Simulation summary

PtCu [Pm-3m] by vdW-DF2 => density of states within about 0.2 eV of the Fermi level 1.305 states/eV per atom, mean Fermi velocity 2.778 10⁵ m/s
post-aragonite calcium carbonate [Pmmn, no. 59], under 6 GPa by r2SCAN => volume 9.8 Å³/atom; vs experiment: CaCO3 (R-3c) at ambient pressure: volume 12.27 Å³/atom (diffraction)
orthorhombic ordered NbW<sub>0.5</sub>Mo<sub>0.5</sub>O<sub>4</sub> [Cmmm, no. 65] by r2SCAN => energy of formation -2.39 eV/atom
Pt2Co2GeSi3 [Pm] by PBEsol => volume 13.3 Å³/atom